At the DFT-LDA level, monoclinic CdSnGe2O6(010) surface (C2/c, #15) (10.0 Å film) shows an electron affinity of 4.32 eV.
According to r2SCAN meta-GGA, Be at the Al position (BeAl) in double perovskite Sr2AlNbO6 (1 in 4) has a substitution energy of 4.97 eV.
According to r2SCAN meta-GGA, a (110) surface slab of CaLaZnIn (about 8 Å thick, with Eu for the outermost Ca) has a magnetic moment of 1.22 μB per atom.
At the DFT (PBEsol) level, tetragonal IrIn2(101) surface (I4/mcm, #140) (10.7 Å film) shows a computed band gap of 0.00 eV.
According to DFT-LDA, monoclinic Ba2BiSbO6(010) surface (9.0 Å film) has a computed smallest direct gap of 0.938 eV.
At the HISS level, orthorhombic LaPdGe2(001) surface (Cmcm, #63) (6.6 Å film) (remark: doubtful: it includes the strain energy of another functional's geometry) shows a surface energy of 1.13 J/m².
According to MACE-MPA-0 (machine-learned potential), Zn at the Au position (Zn_Au) in tetragonal V2MoAu (P4/mmm, #123) (1 in 8) has a substitution energy of 0.03 eV.
At the MS0 level, a neutral Se-site vacancy (VSe) (7-fold site) in monoclinic Cs2SrSn2Se4 (C2/m, #12) (27-atom cell, from the pure elements) (remark: doubtful: it includes the strain energy of another functional's geometry) shows a formation energy of 2.64 eV.
At the SCAN+rVV10 level, a neutral Pt-site vacancy (VPt) (4-fold site) in monoclinic Sr2Pt4Si3 (C2, #5) (36-atom cell) (remark: doubtful: the cells may differ in a second way, such as a distortion that only some of them made, so their differences needn't come from the stated change) shows a density of states within about 0.4 eV of the Fermi level of 0.431 states/eV per atom.
According to r2SCAN meta-GGA, Ba2Hf3O8 (C2/m) has a mean distance from Hf to its 6 nearest neighbours of 2.098 Å.
At the HSE06 hybrid DFT level, a neutral Cd-site vacancy (VCd) (site 6 of 6) in trigonal Cd6S2SeTe3 (P3m1, #156) (36-atom cell, from the pure elements) (remark: doubtful: it includes the strain energy of another functional's geometry) shows a formation energy of 3.77 eV.
At the HSE06 hybrid DFT level, a neutral K-on-Rb antisite defect (site 1 of 3) in Rb3KAg2P2 (Pm) (32 atoms per supercell) shows a computed widest gap near the Fermi level of 1.836 eV and a computed gap between filled and empty levels of 1.836 eV.
According to r2SCAN+D3(BJ), hexagonal Al3PAs2 (P6_3mc, #186) has a formation energy of -0.63 eV per atom.
At the HSEsol level, tetragonal YSc2Al(110) surface (P4mm, #99) (11.7 Å film) shows a work function of 3.12 eV.
At the optB88-vdW level, delta-Pd2Al3 (remark: doubtful: it includes the strain energy of another functional's geometry) shows a formation energy of -0.78 eV per atom.
At the v2-sregTM level, tetragonal ZrTiSn(001) surface (P4/nmm, #129) (7.7 Å film) shows a work function of 3.66 eV.
According to HSE06 hybrid DFT, a neutral Sb-site vacancy (VSb) (site 3 of 5) in orthorhombic Ga3Al3PSb5 (Pmm2, #25) (24-atom cell, from the pure elements) (remark: doubtful: it includes the strain energy of another functional's geometry) has a formation energy of 3.23 eV.
At the r2SCAN meta-GGA level, rhombohedral Rb2CdSnCl6(10-10) surface (R-3, #148) (6.6 Å film) shows an ionization energy of 5.83 eV.
At the r2SCAN meta-GGA level, trigonal Y3AsS2 (P-3m1, #164) shows a computed band gap of 0.00 eV.
At the r2SCAN meta-GGA level, monoclinic HfTaNb4B8 (C2/m, #12) shows a volume of 10.6 Å³ per atom.
At the r2SCAN meta-GGA level, the (001) surface of CoCu8 (I4/mmm) (3.6 Å film) shows a magnetic moment of 0.23 μB per atom.
Measurements on FePd3 (Pm-3m) find a saturation moment per atom of 1.09 μB (experimental moment per formula unit). At the HSE03 level, L12 FePd3 shows a magnetic moment of 1.14 μB per atom.
At the SOGGA level, the (100) surface of SrRh2Ga2 (I4/mmm) (8.6 Å film) shows a work function of 3.66 eV.
At the r2SCAN meta-GGA level, Ni at the Rh position (NiRh) (next to 3 Cr and 9 Rh) in hexagonal CrRh3 (P-6m2, #187) (1 in 27) shows a substitution energy of 0.43 eV.
According to HSE06 hybrid DFT, a neutral F-site vacancy (VF) in tetragonal K4H3F (I4/mmm, #139) (32-atom cell) has a computed widest gap near the Fermi level of 2.857 eV, a computed gap between filled and empty levels of 1.199 eV, a net spin moment of the cell of 1 μB and a largest spin moment on one atom of 0.015 μB.
At the r2SCAN meta-GGA level, rhombohedral La2RhSe(11-20) surface (R-3m, #166) (4.1 Å film) (remark: doubtful: the average over energy may be far from the value at the Fermi level itself, and can even change the other way) shows a density of states within about 0.2 eV of the Fermi level of 0.712 states/eV per atom.
At the r2SCAN meta-GGA level, a neutral Sn-on-Al antisite defect (SnAl) (site 1 of 2) in tetragonal Hf12Al3Sn (P4/mmm, #123) (32-atom cell, from the pure elements) shows a formation energy of 0.02 eV.
According to DFT-LDA, tetragonal Hf4MnFe3(110) surface (P4/mmm, #123) (11.0 Å film) has a magnetic moment of 0.30 μB per atom.
At the DFT (PBEsol) level, orthorhombic K2SBr3Cl3 (Fmm2, #42) shows a mean electronic relative permittivity of 4.569 and a long-wavelength refractive index (mean over directions) of 2.138.
At the PBEsol+DMFT level, trigonal LiTiTe2 (P-3m1, #164) shows a largest lasting moment of a d shell in the paramagnet of 0.597 μB, a largest instantaneous moment of a d shell of 1.671 μB and a mass enhancement of the quasiparticles of 1.586.
According to HSEsol, Ga at the Mg position (GaMg) in rhombohedral MgCN2 (R-3m, #166) (6.25% Ga) has a computed widest gap near the Fermi level of 2.841 eV, a computed gap between filled and empty levels of 0.839 eV, a net spin moment of the cell of 1 μB and a largest spin moment on one atom of 0.286 μB.
According to r2SCAN meta-GGA, orthorhombic Tl2Cu2SnSe4 (Fmm2, #42) has a formation energy of -0.37 eV per atom.